Calculated properties

TiPt4, (001) film, about 14 Å thick (on the ordered crystal's own axes), with Ni for the outermost Pt by hybrid DFT (HSE06) -> D(E) averaged from about 0.2 eV below to about 0.2 eV above E_F 0.496 states/eV per atom
calcium zirconate (CaZrO3) [No. 148], N-for-O substitution, 1 in 18 by r2SCAN+D3(BJ) -> calculated largest E_g near the Fermi energy 3.123 eV, calculated occupied-unoccupied gap 1.277 eV
HfZrSn2S8 [No. 119] by PET-MAD-S 1.6 (machine-learned potential) (remark: doubtful: the cell is unstable against strain in DFT) -> elastic tensor component C44 22.47 GPa, VRH Poisson's ratio 0.394, polycrystalline longitudinal elastic wave velocity v_l 4.955 km s⁻¹, aggregate shear-wave velocity V_S 2.072 km s⁻¹, Debye temperature from elastic constants 242.8 K
ScPtNiGa(11-20) [No. 186], 10.4 Å film by SOGGA -> D(E) averaged from about 0.2 eV below to about 0.2 eV above E_F 0.609 states/eV per atom
Zr2PdAu3 [No. 99], Cd-for-Pd substitution, 1 in 4 by vdW-DF-cx -> D(E) averaged from about 0.4 eV below to about 0.4 eV above E_F 0.500 states/eV per atom
Fe2Ir(1 0 0) [No. 12], 8.3 Å film by DFT (PBEsol) -> E_surf 3.00 J/m²
Sr2CuO2Br(11-20) [No. 166], 6.0 Å film by HSEsol -> CBM depth below vacuum 1.51 eV
WIr, (110) thin film, about 8 Å thick by hybrid DFT (HSE06) -> calculated electronic band gap 0.00 eV
gallium diiodide (GaI2) [No. 5], (1 0 0) surface plane, 20.6 Å film by rMS-RPBEl -> ionization potential 6.46 eV
TiZn(1 0 1) [No. 123], 18.0 Å film by LDA (VWN) (remark: doubtful: it includes the strain energy of another functional's geometry) -> E_surf 2.06 J/m²
pyrophyllite dehydroxylate (Al2Si4O11) by r2SCAN+D3(BJ) -> volume per atom 12.8 Å^3/atom; vs experiment: volume = 13.06 Å³/atom (diffraction)
V2CuGa [No. 11] by r2SCAN+D3(BJ) -> D(E) averaged from about 0.4 eV below to about 0.4 eV above E_F 0.606 states/eV per atom
InGaN2, (100) film, about 8 Å thick ({11-20} on the underlying hexagonal axes), with Sc for the outermost In by DFT (PBEsol) -> CBM depth below vacuum 3.24 eV
Na4H12N8C8O11F [No. 8] by DFT (LDA) -> maximum spin magnetic moment on a single atom 0.234 μB
Ta2NbMoB4 [No. 38], neutral He at an interstitial site, 24-atom cell by DFT (LDA) -> D(E) averaged from about 0.4 eV below to about 0.4 eV above E_F 0.357 states/eV per atom
AgHg2InS4 [No. 8], Al-for-Hg substitution (site 1 of 2), 1 in 8 by PET-OMat-S (machine-learned potential) -> ΔE_sub -1.90 eV
In2SbP [P-4m2] by DFT (LDA) -> G_H 25.72 GPa, modulus of elasticity (Hill average) 66.96 GPa, VRH Poisson's ratio 0.302, polycrystalline longitudinal elastic wave velocity v_l 4.076 km s⁻¹, aggregate shear-wave velocity V_S 2.172 km s⁻¹, Debye temperature from elastic constants 234.8 K
Ni6In2BiSb [No. 187], neutral C at an interstitial site, 30-atom cell by r2SCAN+SOC -> D(E) averaged from about 0.4 eV below to about 0.4 eV above E_F 0.538 states/eV per atom
Y3RhIn2Al3(10-10) [No. 189], 18.5 Å film by MGGAC -> vacuum work function 3.65 eV
Ti5V7 [No. 164], Ta-for-Ti substitution (next to 6 V), 1 in 15 by DFT (r2SCAN) -> a-axis lattice constant 5.048 Å, lattice parameter c 8.179 Å, average distance from the impurity site to the 6 nearest atoms 2.626 Å, atomic volume change ΔΩ/Ω_0 0.202 %
corundum-type V2O3 [R-3c], (10-11) surface, 4.0 Å film by r2SCAN+D3(BJ) -> E_surf 1.93 J/m²
InGaNAs [No. 8] by hybrid DFT (HSE06) -> D(E) averaged from about 0.2 eV below to about 0.2 eV above E_F 0.070 states/eV per atom
alpha-quartz germanium dioxide, Rh-for-Ge substitution, 16.7% Rh by hybrid DFT (HSE06) -> a-axis lattice constant 4.989 Å, lattice parameter c 5.952 Å, average distance from the impurity site to the 4 nearest atoms 1.883 Å, atomic volume change ΔΩ/Ω_0 0.600 %
AgCu8In3 [Cm], neutral In vacancy (next to 3 Ag, 12 Cu and 1 In), 36-atom cell, from the pure elements by DFT (LDA) (remark: doubtful: it includes the strain energy of another functional's geometry) -> formation energy E_f 1.99 eV